* tetragonal CsPb2Cl5 (space group I4/mcm), at 2 GPa: SevenNet-0+D3(BJ) (machine-learned potential) average volume per atom 28 Å3/atom [observed: CsPb2Cl5 (I4/mcm) at ambient pressure: volume 30.19 Å³/atom (223 K, diffraction)]
* AsI3 (space group R-3), uniaxial [1-100] strain of +2%, laterally clamped: r2SCAN+D3(BJ) computed VBM–CBM gap 2.3 eV [observed: unstrained AsI3 (R-3): band gap 2.54 eV (single crystal, linear extrapolation to 0 K)]
* PdMnO3 (space group Pmma): PBE+U unit-cell edge length a 7.205 Å, lattice constant b 3.189 Å, c 5.050 Å
* MoSeTe (space group P-6m2): r2SCAN+D3(BJ) average volume per atom 23 Å3/atom
* ordered K0.5Li0.5Ta0.5Nb0.5O3 (space group R3): HSE06@PBE computed VBM–CBM gap 4.5 eV
* orthorhombic tridymite (SiO2) (space group C222_1), under uniaxial strain of +1.6% in the [100] direction: AM05 minimum optical phonon frequency ω_min at the Γ point (imaginary modes negative) 56.14 cm⁻¹
* ordered Mg0.6Zn0.4O (space group R-3m): r2SCAN+rVV10 hole effective mass mh* harmonically averaged over directions 1.219 m_0
* high-temperature clinoenstatite (MgSiO3) (space group C2/c): PBE average volume per atom 11 Å3/atom [observed: MgSiO3 (Pbca): volume 10.39 Å³/atom (diffraction)]
* RuCoNiSi6 (space group Imm2): PBE average volume per atom 14 Å3/atom
* TaRhCo2 (space group P4/mmm), +1.5% biaxial strain in the (100) plane, other dimensions held: PBE minimum optical phonon frequency ω_min at the Γ point (imaginary modes negative) 119.5 cm⁻¹
* Mg3ZnO4 (space group P4/mmm): r2SCAN relative energy vs. the Pm-3m polymorph 1.65 meV/atom
* Hf2TiVO8 (space group C2/m), (001) biaxial strain, ε = -2.4%: PBE total magnetic moment per atom 0.1 μB/atom